Simulation summary

According to HSE06, La4O5Te (space group I-4) has a calculated least direct gap of 3.07 eV and a calculated band gap with spin-orbit coupling of 2.75 eV.
According to HSE06, La₃S₆SeTa (space group P6₃) has a calculated least direct gap of 2.38 eV.
According to HSE06, In₂Sb₄SnZn (space group I4̄2m) has a calculated least direct gap of 0.39 eV.
According to HSE06, HoVO4 (space group I41/a) (remark: 4f levels left out) has a calculated least direct gap of 4.46 eV. When HoVO4 (I41/amd) is measured, the band gap is 3.79 eV (optical absorption).
At the HSE06 level, NaBiO3 (space group R-3c) shows a calculated least direct gap of 2.67 eV, a calculated band gap with spin-orbit coupling of 2.68 eV, a density of 6.36 g/cm³ and an energy above competing phases of 12 meV/atom. When NaBiO3 (R-3) is measured, the band gap is 2.53 eV and the density is 6.5 g/cm³ (given as relative density).
According to HSE06, chalcopyrite As₂CdSi has a calculated least direct gap of 1.44 eV and a calculated band gap with spin-orbit coupling of 1.39 eV. Experimentally, As2CdSi (I-42d) has a band gap of 1.6 eV (chalcopyrite, 298 K) and a band gap of 1.6 eV.
At the HSE06 level, Ho2SiO4Te (space group Pbcm) (remark: 4f levels left out) shows a calculated least direct gap of 2.77 eV and a calculated band gap with spin-orbit coupling of 2.72 eV.
According to HSE06, Ca₂Ge₃O₈ (space group C2/m) has a calculated least direct gap of 5.41 eV, a density of 4.68 g/cm³ and an energy above competing phases of 16 meV/atom.
At the HSE06 level, AgZn6AlTe2S6 (space group Cm) shows a calculated least direct gap of 2.03 eV and a calculated band gap with spin-orbit coupling of 1.98 eV.
According to HSE06, Mg₂O₃Zn (space group Immm) has a calculated least direct gap of 5.46 eV.
At the HSE06 level, Cs2GaAlSe4 (space group C2/c) shows a calculated least direct gap of 3.11 eV and a calculated band gap with spin-orbit coupling of 3.08 eV.
According to r2SCAN, In₂O₇Ti₂ (space group Fd3̄m) has a calculated least direct gap of 1.25 eV.
At the HSE06 level, AgBi₅Nb₄O₁₈ (space group Pmc2₁) shows a calculated least direct gap of 2.79 eV, a calculated band gap with spin-orbit coupling of 2.76 eV, a density of 7.72 g/cm³ and an energy above competing phases of 23 meV/atom.
According to HSE06, Ca6ZrO8 (space group Fm-3m) has a calculated least direct gap of 5.76 eV.
According to HSE06, Al₂Li₂O₁₂Si₃Ti (space group P2₁) has a calculated least direct gap of 5.71 eV.
According to HSE06, SrMg2N2 (space group P-3m1) has a calculated least direct gap of 2.97 eV and a calculated band gap with spin-orbit coupling of 2.96 eV.
According to HSE06, BrIn (space group Cmcm) has a calculated least direct gap of 1.68 eV. In experiments on BrIn (Cmcm), the smallest direct gap is 2.33 eV (2 K, polarised reflection).
At the HSE06 level, GaInMgS₄ (space group P4₁22) shows a calculated least direct gap of 2.17 eV and a calculated band gap with spin-orbit coupling of 2.06 eV.
According to HSE06, BiCu₂S₂SbSe₂ (space group Pmn2₁) has a calculated least direct gap of 1.43 eV.
At the r2SCAN level, GdNbO₁₆Zr₆ (space group P1) shows a calculated least direct gap of 3.92 eV.
According to r²SCAN+U, MnO₃Ra (space group P6₃/mmc) has a calculated least direct gap of 2.81 eV.
According to HSE06, CsF₄O₃ScW (space group P1) has a calculated least direct gap of 4.64 eV.
According to r²SCANh, Li3Nb2VO6 (space group Cmcm) has a calculated least direct gap of 1.88 eV, a density of 5.44 g/cm³ and an energy above competing phases of 33 meV/atom.
According to r2SCAN, ZnBeS2 (space group P41212) has a calculated least direct gap of 3.91 eV.
According to HSE06, CaMgO₆PbW (space group P2₁) has a calculated least direct gap of 3.81 eV.
At the HSE06 level, Mg₂N₄SiSn (space group Pc) shows a calculated least direct gap of 3.85 eV and a calculated band gap with spin-orbit coupling of 3.66 eV.
At the HSE06 level, Li2InGaSi2Te2Se6 (space group P1) shows a calculated least direct gap of 2.69 eV and a calculated band gap with spin-orbit coupling of 2.55 eV.
According to HSE06, Cu₃Po₃SeTa (space group R3m) has a calculated least direct gap of 2.10 eV and a calculated band gap with spin-orbit coupling of 1.07 eV.
At the HSE06 level, Ga₂InTe₃ (space group C2/m) shows a calculated least direct gap of 1.63 eV.
At the HSE06 level, Na₂S₄TiZn (space group I4̄) shows a calculated least direct gap of 3.23 eV.
According to r²SCAN+rVV10, CuNaSnTe₂ (space group Pnma) has a calculated least direct gap of 0.19 eV.
At the HSE06 level, Y2CdSe4 (space group Cmc21) shows a calculated least direct gap of 2.31 eV and a calculated band gap with spin-orbit coupling of 1.80 eV.